| crystal | space group | functional | volume [Å³/atom] | experiment |
|---|---|---|---|---|
| Ba2HfIrO6 | P6_3/mmc, no. 194 | r2SCAN | 14.4 | - |
| NiNbF8 | P-1, no. 2 | r2SCAN+U+rVV10 | 12.9 | - |
| Zn2Sc2S5 | P-3m1, no. 164 | r2SCAN+rVV10 | 20.9 | - |
| TlYNbO2 | P-3m1, no. 164 | r2SCAN | 19.1 | - |
| WCu3As4 | Cm, no. 8 | r2SCAN+rVV10 | 16.3 | - |
| SrSO4 | I-42m | r2SCAN | 14.3 | SrSO4 (Pnma): volume = 12.78 Å³/atom (diffraction) |
| Au4MoO4 | P21/c | r2SCAN | 14.6 | - |
| Y5P4 | I4/m, no. 87 | HSE06 | 24.6 | - |
| Sc5Pt2Bi | Cmcm, no. 63 | r2SCAN | 21.2 | - |
| Mg4Hf3VN8 | R-3m | r2SCAN | 10.8 | - |
| ordered W0.5Mo0.5N2 | Pmma, no. 51 | r2SCAN | 9.5 | - |
| Nb2Ni3P4 | P-3m1 | r2SCAN+rVV10 | 14.2 | - |